Calculated properties

HfTeSe (P3m1, #156) | DFT (r2SCAN) (remark: doubtful: it includes the strain energy of another functional's geometry) | formation energy -1.24 eV/atom
Ba3SrHf2O8 (Amm2, #38) | DFT (r2SCAN) (remark: doubtful) | formation energy -3.50 eV/atom
Hf4Co7Ge6 (Im-3m) | DFT-PBEsol | formation energy -0.67 eV/atom
CoNiRu (Imm2, #44) | DFT-PBE (remark: doubtful: it includes the strain energy of another functional's geometry) | formation energy 0.14 eV/atom
bismuth monotelluride (R-3m, #166) | DFT-PBE (remark: doubtful: it includes the strain energy of another functional's geometry) | formation energy -0.06 eV/atom [expt.: BiTe (P-3m1): formation enthalpy -34 kJ/mol (298 K, EMF of concentration cells)]
YInGa2Al2P6 (Cm) | MACE-MPA-0 (machine-learned potential) | formation energy -0.50 eV/atom
TaPtSe4 (P2/m, #10) | rev-vdW-DF2 | formation energy -0.46 eV/atom
Cd3HgZn2Te6 (Cm, #8) | DFT (r2SCAN) | formation energy -0.48 eV/atom
ZrTi7N4 (Amm2) | RPBE | formation energy -1.31 eV/atom
YFe3AlSi (P6_3/mmc, #194) | DFT-PBE | formation energy -0.41 eV/atom
ordered PbS0.375Se0.625 (P2/m, #10) | DFT (LDA) (remark: doubtful: it includes the strain energy of another functional's geometry) | formation energy -0.53 eV/atom
Zn5S2Se2Te (I-4m2, #119) | DFT (LDA) | formation energy -0.71 eV/atom
Sr3GaNbO7 (I4mm, #107) | DFT-PBEsol | formation energy -2.80 eV/atom
CaSbBr (Fdd2, #43) | DFT-PBEsol | formation energy -0.89 eV/atom
Ti6C5 (C2/m) | DFT (LDA) (remark: doubtful: it includes the strain energy of another functional's geometry) | formation energy -0.92 eV/atom
TeSe (P1, #1), ordered P1 structure with 33% unlike-atom pairs | DFT-PBE (remark: doubtful: it includes the strain energy of another functional's geometry) | formation energy 0.04 eV/atom
TaNb2P3 (C2/m, #12) | PET-OMat-S (machine-learned potential) | formation energy -0.58 eV/atom
RbIn3Se2 (P6/mmm) | PET-OMAD-S (machine-learned potential) | formation energy -0.33 eV/atom
In2Ga2AlSb5 (Imm2) | DFT (r2SCAN) (remark: doubtful: it includes the strain energy of another functional's geometry) | formation energy -0.22 eV/atom
MoFeCuIn (P4mm, #99) | PET-OMat-S (machine-learned potential) | formation energy 0.38 eV/atom
NbPtSi2 (Pmmm, #47) | AM05 | formation energy -0.59 eV/atom
AlSi2TaO8 (I-4m2) | DFT (LDA) | formation energy -3.16 eV/atom
CoNiCu (P3m1, #156) | PET-OMat-S (machine-learned potential) | formation energy 0.05 eV/atom
PbBeS2 (P3m1, #156) | DFT (r2SCAN) | formation energy -0.68 eV/atom
ordered W0.5Mo0.5O3 (P4mm, #99) | DFT-PBE | formation energy -2.06 eV/atom
Mg4CaO5 (Immm, #71) | PBE+D3 | formation energy -2.80 eV/atom
WMo2N3 (Cm, #8) | optB88-vdW (remark: doubtful: it includes the strain energy of another functional's geometry) | formation energy -0.53 eV/atom
copper gallium oxide (P3m1, #156) | DFT-PBE | formation energy -1.01 eV/atom
KScHf2O6 (Amm2) | DFT (r2SCAN) | formation energy -3.45 eV/atom
HfSSe, freestanding sheet | DFT-PBE (remark: doubtful: it includes the strain energy of another functional's geometry) | formation energy -1.44 eV/atom
ordered Si0.5Ge0.5 (P6_3/mmc, #194) | SevenNet-l3i5 (machine-learned potential) | formation energy 0.39 eV/atom
Cd4SeTe3 (Pmm2) | DFT (LDA) | formation energy -0.40 eV/atom